Experimentally, LaS (Fm-3m) has a volume of 24.24 Å³/atom (diffraction). HSE06 gives rock salt lanthanum monosulfide a mean atomic volume of 25.1 A^3/atom.
rev-vdW-DF2 gives Zr2I4BrCl in Pm an E_form of -1.45 eV per atom.
PBEsol gives CuNi2VS4 in P-42m (remark: doubtful: the average over energy may be far from the value at the Fermi level itself, and can even change the other way) a near-Fermi-level density of states (DOS, window half-width ≈ 0.2 eV) of 0.810 states/eV per atom.
PBEsol predicts that NaSrTiNbO6 in F-43m has an E_form of -2.93 eV per atom.
PBEsol predicts that CuSc4MnSe8 in R3m has a near-Fermi-level density of states (DOS, window half-width ≈ 0.4 eV) of 0.178 states/eV per atom, a spin polarisation of the electronic states near the Fermi level of 72.86 % and a largest on-site spin moment of 3.706 μB.
SevenNet-0 (machine-learned potential) predicts that Sc4LiZnGa2 in P4/mmm has a lowest optical-branch frequency at the BZ center (negative for an imaginary mode) of 51.18 cm⁻¹.
SG4 predicts that Sc5Cu4Al in P4/mmm (+1.5% uniaxial strain along [100]) has a calculated VBM–CBM gap of 0.00 eV.
HSE03 gives W2MoO6 in P-31m a mean atomic volume of 10.6 A^3/atom.
PBEsol gives Sr2Ta2O7 (strontium pyrotantalate) in C2/m an effective mass of electrons of 2.01 m0.
PBEsol gives CsAs4N3O6 in P6/mmm a reciprocal of the direction-averaged inverse hole effective mass of 2.347 m0.
Experiment gives PtS (P42/mmc) a volume of 18.36 Å³/atom (diffraction). MACE-MPA-0 (machine-learned potential) predicts that PtS (platinum(II) sulfide) in P42/m has a mean atomic volume of 17.7 A^3/atom.
SevenNet-l3i5 (machine-learned potential) predicts that Ti4RuFe3 in I4/mmm (-2.25% biaxial strain in the (001) plane) has a mean atomic volume of 13.0 A^3/atom.